We ran GFN1-xTB (tight binding) on Sn2Si4CGe5 (space group Cm, no. 8) and found that its volume per atom is 21.7 A^3/atom.

We ran DFT (PBE) on GaAg2LuO4 (space group P1, no. 1) and found that its volume per atom is 14.1 A^3/atom.

We ran GFN1-xTB (tight binding) on AlB3As4 (space group Pmm2, no. 25) (remark: doubtful: it relaxed to a cell whose proportions differ from the given one's by over 8%) and found that its volume per atom is 17.7 A^3/atom.

When ZnSiBi2 (space group P3m1, no. 156) is calculated with DFT (PBEsol), the volume per atom is 31.1 A^3/atom.

We ran DFT (PBEsol) on GeSi5C6 (space group P3m1, no. 156) (uniaxial strain ε = +3% along [11-20]) and found that its volume per atom is 10.8 A^3/atom.

When Co6TaTi (space group P4/mmm, no. 123) (uniaxial strain ε = +1.2% along [100]) is calculated with DFT-LDA, the volume per atom is 11.0 A^3/atom.

We ran PET-OMAD-S (machine-learned potential) on ScHf3 (space group P63/mmc) (-0.8% uniaxial strain along [0001]) and found that its volume per atom is 21.7 A^3/atom.

We ran DFT (PBE) on cubic Sc2O3 and found that its volume per atom is 12.2 A^3/atom. Experiment gives it a volume of 11.80 Å³/atom (diffraction).

We ran MS2 on Zn4TeSeS2 (space group Cm) and found that its volume per atom is 22.3 A^3/atom.

We ran DFT (PBE) on GaAlBSb3 (space group C2221) and found that its volume per atom is 25.5 A^3/atom.

We ran DFT (PBEsol) on MoNbN2 (space group P3m1) (at 10 GPa) and found that its volume per atom is 11.3 A^3/atom.

When GaIn2Lu (space group P4/mmm, no. 123) is calculated with PET-MAD-S 1.6 (machine-learned potential), the volume per atom is 21.7 A^3/atom.

When Be3CdO4 (space group Amm2) is calculated with MACE-MPA-0 (machine-learned potential), the volume per atom is 9.8 A^3/atom.

We ran PET-OMat-S (machine-learned potential) on orthorhombic CsPbBr3 (space group Pnma) and found that its volume per atom is 41.9 A^3/atom. When it is measured, the volume is 39.83 Å³/atom (diffraction).

We ran DFT-LDA on Sn5GeSi4 (space group Imm2, no. 44) and found that its volume per atom is 26.5 A^3/atom.

We ran DFT (PBEsol) on Zr2Hf5C7 (space group C2/m, no. 12) ((100)-plane biaxial strain: -1%) and found that its volume per atom is 12.2 A^3/atom.